crystal & space group & system & theory & remark & result & experimental value \\
\hline
VTi3O8 & Immm, No. 71 & (100) plane strained biaxially by +1.5%, remaining dimensions unchanged & DFT (r2SCAN) & - & largest on-site spin moment 0.979 μ_B; energy difference ΔE with respect to the unstrained lattice 6.667 meV/atom; average in-plane stress (σ_xx + σ_yy)/2 (tensile > 0) 7.064 GPa & - \\
TiZr3S8 & R-3m, No. 166 & at 3 GPa & HSE06+D3 & - & mean atomic volume 20.8 Å³/atom & - \\
TiKSe2 & C2/c, No. 15 & in the unit cell of RbTiSe2 & DFT (PBEsol) & - & net magnetic moment μ 0.25 μB per atom & - \\
Pd2ZrBaSb2 & P-3m1, No. 164 & (0001) plane strained biaxially by -1.5% & DFT (r2SCAN) & - & out-of-plane strain normal to (0001) 1.440 % & - \\
Rh3Ni3Ru2Al8 & P4mm & - & DFT (r2SCAN) & - & DOS within ~0.4 eV of E_F 0.289 states/eV per atom; energy relative to the P4/mmm ordering with 50% unlike pairs -7.185 meV/atom & - \\
Sn3SrBa2O9 & Cmmm, No. 65 & - & SevenNet-l3i5 (machine-learned potential) & - & Hill shear modulus 87.49 GPa; E_Hill 217.2 GPa; VRH Poisson's ratio 0.241; polycrystalline longitudinal sound velocity 6.226 km s⁻¹; transverse acoustic velocity v_T in polycrystalline form 3.635 km s⁻¹; Debye temperature Θ_D from the average sound velocity 493.1 K & - \\
Hf3In2 & R-3m & at 2 GPa & LAK & - & DOS within ~0.2 eV of E_F 0.807 states/eV per atom & - \\
ferruccite (sodium borofluoride) & - & uniaxial [001] strain of +1.2% & DFT (PBEsol) & - & lowest Γ-point phonon frequency excluding acoustic modes (imaginary reported as negative) 47.41 1/cm; average ε_∞ 1.779; zero-frequency electronic refractive index (directional average) 1.334 & unstrained NaBF4 (Cmcm): refractive index 1.301 (at 589 nm, middle principal value) \\
Mg3Dy & Fm-3m & - & rMS-RPBEl & not the ground state & mean atomic volume 25.8 Å³/atom & volume 23.99 Å³/atom (diffraction) \\
Al3NiLa3Ge2 & P-62m, No. 189 & - & DFT (r2SCAN) & - & reflectance at 589 nm 55.01 %; index of refraction at 589 nm 3.865; optical extinction coefficient at a wavelength of 589 nm 3.271; index of refraction at 193 nm 1.309; optical extinction coefficient at a wavelength of 193 nm 2.242 & - \\
SnAg2MgTe3Se & Ama2, No. 40 & - & PBE0 & - & theoretical bandgap energy 1.35 eV & - \\
PtVSe2Te2 & Cm, No. 8 & parallel spin configuration & DFT-LDA & - & net magnetic moment μ 0.12 μB per atom & - \\
Ag2CuSiTe4 & I-42m & - & BLYP & - & DOS within ~0.2 eV of E_F 0.517 states/eV per atom & - \\
Bi2O2Se & I4/mmm & +2.25% shear strain between [001] and [100] & HISS+SOC & - & average electron effective mass 0.21 mₑ & unstrained Bi2O2Se (body-centred tetragonal, I4/mmm): electron mass 0.14 m_e (single crystal, in the basal plane, 10 K, ARPES) \\
HgV & R-3m, No. 166 & - & PBEsol+DMFT & not the ground state & maximum dynamically screened moment of a d shell in the paramagnetic state 1.841 μ_B; largest equal-time local magnetic moment of any d shell 2.650 μ_B; quasiparticle mass enhancement 3.648 & - \\
BePb3S3Se & Pmmm & - & hybrid DFT (HSE06) & - & DOS within ~0.2 eV of E_F 0.064 states/eV per atom & - \\
RhRbCsCl4Br2 & I-4m2, No. 119 & - & PBEsol+SOC & - & net magnetic moment μ 0.09 μB per atom & - \\
Bi3AgAs2Te2 & P-4m2, No. 115 & - & DFT (r2SCAN) & - & mean atomic volume 36.4 Å³/atom & - \\
RhMnO4 & P2_1, No. 4 & - & HSE06+D3(BJ) & doubtful & net magnetic moment μ 0.33 μB per atom & - \\
GeH3BCl5NSi & P2_1/m, No. 11 & at 2 GPa & HLE17 & - & theoretical lowest direct bandgap 5.847 eV & - \\
Cu3BeTe4 & P-43m, No. 215 & - & SevenNet-0 (machine-learned potential) & - & bulk modulus B_0 59 GPa & - \\
CuRu2Ti3 & I4/mmm, No. 139 & ordered, space group I4/mmm, 67% unlike pairs & PET-OMAD-S (machine-learned potential) & - & transverse acoustic velocity v_T in polycrystalline form 2.701 km s⁻¹; Debye temperature Θ_D from the average sound velocity 374.2 K & - \\
C18H16N4O2 & P-1, No. 2 & at 2 GPa & HSE06+D3(BJ) & doubtful & average electron effective mass 8.04 mₑ & - \\
ZrSeTe & I2_12_12_1, No. 24 & uniaxial [010] strain of +1% & evGW0@r2SCAN & - & strong-absorption onset (α = 10 μm⁻¹) 2.845 eV; reflectance at 589 nm 21.55 %; index of refraction at 589 nm 2.733; optical extinction coefficient at a wavelength of 589 nm 0.000; index of refraction at 193 nm 1.461; optical extinction coefficient at a wavelength of 193 nm 1.516 & - \\